Calculations on GaAlAs2 (Cm) with DFT-PBEsol yield a volume of 22.8 Å³ per atom.

Calculations on GaAl3B2As6 (P1) with MACE-MPA-0 (machine-learned potential) yield a volume of 20.3 Å³ per atom.

With rev-vdW-DF2, we obtain for SnSi2C3 (Imm2) a volume of 14.3 Å³ per atom.

With PET-OMat-S+D3(BJ) (machine-learned potential), we obtain for zinc-blende ZnSe (F-43m) a volume of 22.7 Å³ per atom. Experimentally, it has a volume of 22.55 Å³/atom (diffraction).

With DFT-PBE, we obtain for RuAl (R-3m) a volume of 13.5 Å³ per atom. Experimentally, RuAl (Pm-3m) has a volume of 13.39 Å³/atom (diffraction).

Calculations on Zn2SiGeN4 (Pc) with DFT-PBEsol yield a volume of 10.8 Å³ per atom.

With DFT-PBEsol, we obtain for TaVNb2Se10 (Pm) a volume of 26.7 Å³ per atom.

With MACE-MPA-0 (machine-learned potential), we obtain for Ba2CaPbTi4O12 (I4/mmm) a volume of 12.6 Å³ per atom.

Calculations on diamond-cubic Ge (Fd-3m) with GFN1-xTB (tight binding) yield a volume of 24.4 Å³ per atom. As measured, it has a volume of 22.63 Å³/atom (diffraction).

With SevenNet-l3i5 (machine-learned potential), we obtain for SnGe2Se3 (Cm) a volume of 25.8 Å³ per atom.

Calculations on K2TaNbO6 (P4mm) with MACE-MPA-0 (machine-learned potential) yield a volume of 13.4 Å³ per atom.

With DFT-PBEsol, we obtain for VCoSi (Pnma) a volume of 11.7 Å³ per atom. Measurements on it find a volume of 12.23 Å³/atom (293 K, diffraction).

Calculations on 1T-SnSe2 with PET-OMAD-S+D3(BJ) (machine-learned potential) yield a volume of 23.3 Å³ per atom. Experiment gives it a volume of 25.74 Å³/atom (diffraction).

Calculations on CdZnGeO4 (Pmma) with DFT-PBE yield a volume of 12.2 Å³ per atom.

With DFT-PBE, we obtain for Cd4TeSSe2 (Cm) a volume of 30.4 Å³ per atom.

Calculations on SiC (Cm) with DFT-PBE yield a volume of 10.6 Å³ per atom. In experiments on SiC (R3m), the volume is 10.33 Å³/atom (diffraction).